Calculated properties

Task: estimate the GFN1-xTB (tight binding) result for SiGe7 [P-43m] (+1.6% biaxial strain in the (111) plane).
Answer: average volume per atom 25 Å³/atom

Task: estimate the PBE result for tetragonal InAlP₂ [P4̄m2, No. 115] (-1% uniaxial strain along [001]).
Answer: average volume per atom 24 Å³/atom

Task: estimate the PBE+U result for monoclinic Rb₂Fe₃HfF₁₂ [C2/m, No. 12].
Answer: average volume per atom 18 Å³/atom

Task: estimate the PBE+D3(BJ) result for monoclinic WMoO₄ [Cm, No. 8] (at 1.5 GPa).
Answer: average volume per atom 11 Å³/atom

Task: estimate the LDA result for β-silicon nitride [P6₃/m, No. 176].
Answer: average volume per atom 10 Å³/atom
In experiments on Si3N4 (P63/m), the volume is 10.40 Å³/atom (295 K, diffraction).

Q: What does MACE-MPA-0 (machine-learned potential) give for tetragonal BaMnPAs [I4/mmm, No. 139] (at 1 GPa)?
A: The average volume per atom is 22 Å³/atom.

Q: What does PBEsol give for tetragonal HfSi₃C₄ [P4̄m2, No. 115]?
A: The average volume per atom is 12 Å³/atom.

Task: estimate the PBEsol result for trigonal TaNbC [P3m1, No. 156] (+1.5% biaxial strain in the (11-20) plane).
Answer: average volume per atom 14 Å³/atom

Task: estimate the MACE-MPA-0 (machine-learned potential) result for rhombohedral Pt₄GeSi₃ [R3m, No. 160].
Answer: average volume per atom 15 Å³/atom

Task: estimate the MS2 result for WC-type molybdenum phosphide (at 10 GPa).
Answer: average volume per atom 14 Å³/atom
When MoP (P-6m2) at ambient pressure is measured, the volume is 14.35 Å³/atom (diffraction).

Q: What does PBEsol give for SnSi6C7 [R3m]?
A: The average volume per atom is 11 Å³/atom.

Task: estimate the PET-OMAD-S (machine-learned potential) result for hexagonal Hf₃Cu₄Ga₂ [P6̄2m, No. 189].
Answer: average volume per atom 15 Å³/atom